Calculated properties

Li3Tl in Fm-3m, Sn replacing Tl (SnTl), substituted fraction x = 1/8 by AM05 (remark: doubtful: it includes the strain energy of another functional's geometry) => substitution energy -0.66 eV
Ga4Al2PBi5 in R3 by LDA => average DOS within approximately ±0.4 eV of the Fermi level 0.098 states/eV per atom
Zr8Zn7Cu in I4/mmm, two solute atoms near each other by r2SCAN => shortest Cu···Cu pair distance d_min 3.455 angstrom
Nb2RhS6 in C2/m by rMS-RPBEl => average DOS within approximately ±0.2 eV of the Fermi level 0.258 states/eV per atom
Mn3Fe3Ni4 (110) surface in P4/mmm, 5.2 Å thick by HSE06 (remark: doubtful: it includes the strain energy of another functional's geometry) => surface energy per unit area 0.74 J/m²
cotunnite HfO2 in Pnma, Au substituting for Hf, 1 in 8 by HSE06 (remark: doubtful: the cell isn't fully relaxed) => computed maximum bandgap in the neighbourhood of the Fermi energy 2.158 eV, computed energy gap between occupied and unoccupied states 1.697 eV, cell spin magnetic moment 1 Bohr magnetons, largest on-site spin moment 0.350 Bohr magnetons [lab value: undoped HfO2 (phase not stated): band gap 5.6 eV]
NbPtCu2Ni2 in Imm2 by MVS => average DOS within approximately ±0.4 eV of the Fermi level 0.576 states/eV per atom
BaAlGaSe4 in Ama2 by AM05 (remark: doubtful: it includes the strain energy of another functional's geometry) => ΔH_f -1.26 eV per atom
CePd2Si2 in I4/mmm by PBEsol => unit cell dimension a 4.133 angstrom, c lattice constant 9.986 angstrom, volumetric mass density 7.964 g cm⁻³, mean distance to the closest neighbouring atom 2.547 angstrom, shortest interatomic contact 2.336 angstrom [lab value: a = 4.237, c = 9.888 Å (ThCr2Si2 type, powder diffraction)]
cubic SrFeO3 by PBEsol => net spin moment 0.68 μB per atom [lab value: saturation moment per atom 0.7 μB (in a saturating field, 4 K, pulsed-field magnetization along [111])]
Ca3VN3 in Cmcm by HISS => computed maximum bandgap in the neighbourhood of the Fermi energy 2.373 eV, computed energy gap between occupied and unoccupied states 2.373 eV
LiO (11-20) surface in P-6m2, 7.8 Å thick by HSE12 => computed minimum direct band gap 4.275 eV [lab value: bulk LiO (P63/mmc): optical gap 3.0 eV (powder, 295 K, UV/Vis diffuse reflectance)]
Pd8Au2Te (100) surface in C2/m, 20.6 Å thick by MGGAC => computed energy band gap 0.00 eV
BeZn3S2Se2 in R3m by SG4 => computed energy band gap 1.66 eV
ordered Zr2N2Te0.75Se0.25 in Imm2 by r2SCAN => volumetric mass density 6.592 g cm⁻³, mean distance to the closest neighbouring atom 2.336 angstrom, unit cell dimension a 3.693 angstrom, b lattice parameter 27.77 angstrom, c lattice constant 6.405 angstrom, mean separation ⟨d⟩ between selenium and its 12 closest neighbors 3.153 angstrom
Fe4CoNiSn6 in Immm by PBEsol+DMFT => maximum long-time d-shell magnetic moment in the paramagnetic phase 1.160 Bohr magnetons, maximum short-time (τ = 0) d-shell moment 1.997 Bohr magnetons, quasiparticle mass enhancement 2.859
ordered Mg1.5Cd0.5Cu3Ga in P3m1 by PBEsol => ΔH_f -0.21 eV per atom
A-type Y2O3, As replacing O (AsO) (4-fold site), 3.7% As doping by r2SCAN => cell spin magnetic moment 1 Bohr magnetons, largest on-site spin moment 0.393 Bohr magnetons
Zr2Rh2Ag in P4/mbm by r2SCAN (remark: doubtful) => average DOS within approximately ±0.2 eV of the Fermi level 0.744 states/eV per atom
Pt5Pd3 in P4/mmm, neutral Pd vacancy (site 2 of 2), 32-atom cell by PBEsol => average DOS within approximately ±0.4 eV of the Fermi level 1.496 states/eV per atom
AgZnGaSe3 (010) surface in Cm, 6.0 Å thick by PBEsol => surface energy per unit area 0.35 J/m²
ordered W0.6875Mo0.3125 in Pm, neutral vacant W site (VW) (site 3 of 8), 32-atom simulation cell, W-rich chemical potentials by r2SCAN+D3(BJ)-ATM (remark: doubtful) => formation enthalpy 3.75 eV
K2MgGeS4 in I-42m by r2SCAN => ΔH_f -1.24 eV per atom
Mg4Sc3Ag (110) surface in P4/mmm, 7.4 Å thick by r2SCAN => average DOS within approximately ±0.2 eV of the Fermi level 1.076 states/eV per atom